Simulation summary

When RbMn4O8 (Cm) is calculated with r2SCANh, the net spin moment is 0.08 μ_B/atom.
When LiCrTe2 (I41/amd) is calculated with r2SCAN meta-GGA, the site magnetic moment (max.) is 3.36 Bohr magnetons, the Js is 0.38 T, the modulus of the electron spin polarization P(EF) is 54 % and the lowest energy among non-FM spin configurations, referenced to FM is 22 meV per magnetic atom. In experiments on LiCrTe2 (P-3m1), the ordered moment is 3.09 μB (for Cr, 1.8 K, neutron powder diffraction).
We ran r2SCAN meta-GGA on a (010)-oriented RhGa6 surface (C2/c) and found that its specific surface energy is 0.73 J/m2.
When FeCo6Pt3 (C2/m) (start: PBEsol) is calculated with G0W0 from PBEsol, the inelastic lifetime τ of 2 eV electrons from PBEsol-based G0W0 is 2.8 fs, the inelastic mean free path λ for electrons at 2 eV from one-shot GW with a PBEsol starting point is 2.2 nm, the τh at 2 eV (G₀W₀, PBEsol starting point) is 2.1 fs, the inelastic mean free path λh for holes at 2 eV from one-shot GW with a PBEsol starting point is 0.4 nm, the inelastic mean free path λ for electrons at 5 eV from one-shot GW with a PBEsol starting point is 1.3 nm and the majority-to-minority electron IMFP ratio λ↑/λ↓ at 2 eV from G₀W₀ with a PBEsol starting point is 10.9.